Simulation summary

With PET-MAD-S 1.6 (machine-learned potential), we obtain for FrCs3H4O4 [P1] a compression modulus of 21 GPa. With r2SCAN, we obtain for a germanium dopant on a carbon site (GeC) in Nb2C [P-3m1] (1/9 substitution) a length of lattice vector a of 3.180 Å, a unit cell dimension c of 5.010 Å, an avg. dopant–NN distance (6 neighbors) of 2.404 Å and a volumetric strain based on volume per atom of 3.660 %. With r2SCAN, we obtain for the (100) face of BaIrPtGa2 [P4/nmm] (10.9 Å slab) a mean density of states in a window of roughly ±0.2 eV centred on EF of 0.449 states/eV per atom. With WC, we obtain for the (101) surface of SrCa2Au3 [P4/mmm] (13.8 Å film) a mean density of states in a window of roughly ±0.2 eV centred on EF of 0.639 states/eV per atom. Experiment gives CaWO4 (I41/a) a volume of 13.02 Å³/atom (298 K, diffraction). With MACE-MPA-0 (machine-learned potential), we obtain for CaWO4 [I41/amd] a cell volume per atom of 15.8 Å^3/atom. Calculations on In3Ga2As4Sb [Cm] with HSE06 yield a formation energy of -0.35 eV per atom. With r2SCAN+SOC, we obtain for a neutral niobium-on-gold antisite defect (Nb_Au) in Nb2VAu2 [I4/mmm] (25-site supercell) a mean density of states in a window of roughly ±0.4 eV centred on EF of 0.775 states/eV per atom. Calculations on the (110) face of HfMoO4 [I41/amd] (5.3 Å slab) with r2SCAN+D3(BJ)-ATM yield an electron affinity χ of 2.99 eV.